Within DFT (PBE), TiZrCa2O6 (I4/m) (remark: without LO-TO splitting) is found to have a highest-frequency Γ mode without LO–TO splitting of 799 1/cm.
Within DFT (PBEsol), FeMnAs (P4/nmm) (+3% uniaxial strain along [110]) is found to have a net magnetization of 0.0 μB per atom.
LaCu2In (Fm-3m) (-1.5% uniaxial strain along [111]) was studied in DFT (PBEsol), where its lattice parameter along the a axis equals 6.767 Å, its volumetric mass density equals 8.167 g/cm3, its average nearest-neighbor distance equals 2.871 Å, its shortest In–X distance (X in the first shell) equals 2.853 Å, its maximum distance from In to its first-shell neighbors equals 2.956 Å and its mean transverse normal strain equals 0.559 %. As measured, unstrained LaCu2In (Fm-3m) has a = 6.856 Å (diffraction).
BiGaFe3Mn3 (P-6m2) was studied in DFT (PBE), where its enthalpy of formation equals 0.2 eV/atom.